First-principles data

When the MnFeSi₂O₆(110) surface (C2/c, #15) (terminated by O over Mn, from the bulk band edges) is calculated with HSE, the ionisation energy is 6.48 eV.

When the Zn₃SeS₂(101) surface (Cc, #9) (terminated by Zn₃SeS₂ over Zn₃SeS₂, from the bulk band edges) is calculated with HSE, the ionisation energy is 6.56 eV.

We ran r2SCAN+rVV10 on the (110) surface of SeO2 (P42/mbc) (ending in half a plane of O over Se, from the bulk band edges) and found that its ionisation energy is 7.76 eV.

We ran r²SCAN on the (10-11) surface of Ba3SrIrO6 (R-3c) (ending in O over BaSr, from the bulk band edges) and found that its ionisation energy is 1.96 eV.

When the Bi₃ScSe₆(100) surface (P2₁/m, #11) (terminated by Bi over Se, from the bulk band edges) is calculated with r2SCAN+rVV10, the ionisation energy is 4.89 eV.

We ran HSE on the (110) surface of Mg2C (Fm-3m) (ending in Mg2C over Mg2C, from the bulk band edges) and found that its ionisation energy is 4.33 eV.

We ran HSE on the Mg₆MnS₈(100) surface (Fm3̄m, #225) (terminated by S over Mg₄S₂, from the bulk band edges) and found that its ionisation energy is 6.00 eV.

When the wolframite-type ScTaO₄(011) surface (P2/c, #13) (terminated by O over Sc, from the bulk band edges) is calculated with r²SCAN, the ionisation energy is 6.42 eV.

We ran r²SCAN on the Ca₃Si₂P₄(101̄) surface (P2₁/c, #14) (terminated by Si over SiP, from the bulk band edges) and found that its ionisation energy is 4.25 eV.

When the chalcopyrite Ga₂AsP(110) surface (terminated by Ga₂AsP over Ga₂AsP, from the bulk band edges) is calculated with HSE, the ionisation energy is 5.50 eV.

We ran HSE on the NiGa₂S₄(0001) surface (P3̄m1, #164) (terminated by S over Ga, from the bulk band edges) and found that its ionisation energy is 5.40 eV.

We ran HSE on the (11-20) surface of Bi6WO12 (R-3) (ending in Bi over O and BiO, from the bulk band edges) and found that its ionisation energy is 5.20 eV.

When the ZnTe(110) surface (F4̄3m, #216) (terminated by ZnTe over ZnTe, from the bulk band edges) is calculated with HSE, the ionisation energy is 5.63 eV. In experiments on it, the ionisation energy is 5.76 eV ((110) face).

We ran HSE on the Mg₂CdZn₂Se₅(010) surface (Imm2, #44) (terminated by CdSe over ZnSe, from the bulk band edges) and found that its ionisation energy is 6.35 eV.

We ran r²SCAN on the Cu₂CdGeSe₃S(010) surface (Cm, #8) (terminated by a half layer of CuSe over CdGeSeS, from the bulk band edges) and found that its ionisation energy is 5.48 eV.

We ran r²SCAN on the La₁₁Mn₃C₁₈(011̄2) surface (R3̄, #148) (terminated by LaC (out of La₂C₃) over LaC, C, LaC₂ (out of La₂C₃) and C, from the bulk band edges) and found that its ionisation energy is 2.68 eV.